Simulation summary

PET-OMAD-S (machine-learned potential) run on HfSi₂Ge₃ [Cm] finished: heat of formation = 0.03 eV per atom
GGA-PBE run on YLuSi₂O₇ [C2] finished: a = 6.867 angstrom, cell parameter along the b axis = 8.998 angstrom, c-axis length = 4.779 angstrom, crystallographic density D_x = 4.968 g cm⁻³, mean nearest-neighbour distance = 1.752 angstrom, conventional unit cell angle β = 102.0 °
PBE+D3(BJ) run on SiO₂ [Pna2₁] (remark: doubtful) finished: hole effective mass m_h* harmonically averaged over directions = 2.323 m_0
GGA-PBEsol run on H₁₂CrP₄Cl₂I [C2/m] finished: calculated bandgap = 1.09 eV
PET-OMat-S (machine-learned potential) run on Fe₂Pt₃Pd₃ [P4̄m2] finished: minimum optical phonon frequency ω_min at the Γ point (imaginary modes negative) = 80.88 cm⁻¹
HSE06@PBE run on SnGe3TeSe3 [Pm], +2.4% biaxial strain in the (001) plane finished: calculated bandgap = 1.21 eV
GGA-PBEsol run on CaMn3Te4 [P-3m1] (remark: not the ground state) finished: magnetic moment = 1.51 Bohr magnetons per atom
MACE-MPA-0 (machine-learned potential) run on HfTaNbN3 [Cm] finished: volume per atom = 11.1 A^3/atom
GGA-PBE run on Ti₃CoPd₂Ge₃ [Amm2], +2% axial strain along [001] at fixed cross-section finished: mean nearest-neighbour distance = 2.512 angstrom, shortest Ti–neighbor distance in the first coordination shell = 2.648 angstrom, longest Ti bond length in the first coordination shell = 3.054 angstrom
LDA run on Ba₂TaIrO₆ [P4/mmm] finished: density of electronic states g(E) within roughly 0.2 eV on either side of the Fermi level = 0.289 states/eV per atom
GGA-PBE run on zinc blende BaS finished: crystallographic density D_x = 3.204 g cm⁻³, mean nearest-neighbour distance = 3.055 angstrom, a = 7.055 angstrom, shortest interatomic distance involving Ba = 3.055 angstrom [observed: BaS (cubic, Fm-3m): density 4.3 g/cm³ (293 K)]
MACE-MPA-0 (machine-learned potential) run on Ti₄IrPd₃ [P4/mmm] (remark: without LO-TO splitting) finished: highest Γ-point phonon frequency = 255 cm⁻¹
B3LYP run on InGaAsSb [P3m1] finished: calculated bandgap = 0.53 eV
HSEsol run on CdTaVO₆ [P1̄], P1̄ site ordering, fraction of unlike pairs = 33% finished: calculated bandgap = 3.96 eV
GGA-PBE run on ScTaO4 [P-4m2], at 8 GPa finished: calculated smallest valence-to-conduction band gap at the same k-point = 3.118 eV
GGA-PBEsol run on TaSbO5 [I4mm] (remark: without LO-TO splitting) finished: highest Γ-point phonon frequency = 992 cm⁻¹
r2SCAN+rVV10 run on B₆N₅P [Cm] finished: density of electronic states g(E) within roughly 0.4 eV on either side of the Fermi level = 0.093 states/eV per atom
PET-MAD-S 1.6 (machine-learned potential) run on Ga2AlN3 [P3m1] finished: volume per atom = 11.1 A^3/atom
GFN1-xTB (tight binding) run on NbSSe [P6̄m2], P6̄m2 site ordering, fraction of unlike pairs = 5% finished: density of electronic states g(E) within roughly 0.4 eV on either side of the Fermi level = 1.033 states/eV per atom, E_rel (reference: P6̄m2 ordering, 30% unlike pairs) = 20.37 meV atom⁻¹
GGA-PBE run on NbV₂W₃ [Cmmm] (remark: doubtful: the k-mesh, or the interpolation on it, may be too coarse) finished: density of electronic states g(E) within roughly 0.2 eV on either side of the Fermi level = 0.763 states/eV per atom
revPBE run on RuFeNiAl [F-43m], +1.6% uniaxial strain along [111] finished: magnetic moment = 1.05 Bohr magnetons per atom
r²SCAN run on HfZr₃CN₃ [P3m1], [11̄00], [0001] shear strain component = +0.75% finished: density of electronic states g(E) within roughly 0.2 eV on either side of the Fermi level = 0.255 states/eV per atom, E_strain = 0.243 meV atom⁻¹, shear component of the stress tensor = 0.861 GPa
SevenNet-0 (machine-learned potential) run on Li₂GaBC₂ [P6̄m2] (remark: without LO-TO splitting) finished: highest Γ-point phonon frequency = 805 cm⁻¹
LDA run on CSi₂ [P3m1] finished: volume per atom = 12.0 A^3/atom
GFN1-xTB (tight binding) run on wurtzite BeTe, under uniaxial strain of -0.75% in the [112̄0] direction finished: E_strain = 0.577 meV atom⁻¹, σ_uniaxial (tensile > 0) = -1.165 GPa
GW (G0W0@PBE) run on SnSiO₄ [Cmmm] finished: calculated bandgap = 4.14 eV
PET-OMat-S (machine-learned potential) run on Os₄CdB₄Pb [Cmmm] finished: minimum optical phonon frequency ω_min at the Γ point (imaginary modes negative) = -70.09 cm⁻¹
r²SCAN run on MnPbO3 [R3c] (remark: not the ground state) finished: calculated bandgap = 0.00 eV
GGA-PBE run on CuInSn₂P₄ [I4̄], under uniaxial strain of +1.2% in the [001] direction finished: volume per atom = 24.5 A^3/atom
SevenNet-l3i5 (machine-learned potential) run on TaNbW5Mo [R3m] finished: volume per atom = 16.5 A^3/atom
HSE06@PBE run on WMoSe₄ [P3̄m1], external pressure of 3 GPa finished: calculated bandgap = 1.11 eV [observed: Mo0.5W0.5Se2 (monolayer, P63/mmc): optical gap 1.57 eV (monolayer, 300 K, photoluminescence)]
LDA run on Cd₂HgF₆ [C2/m] finished: volume per atom = 12.8 A^3/atom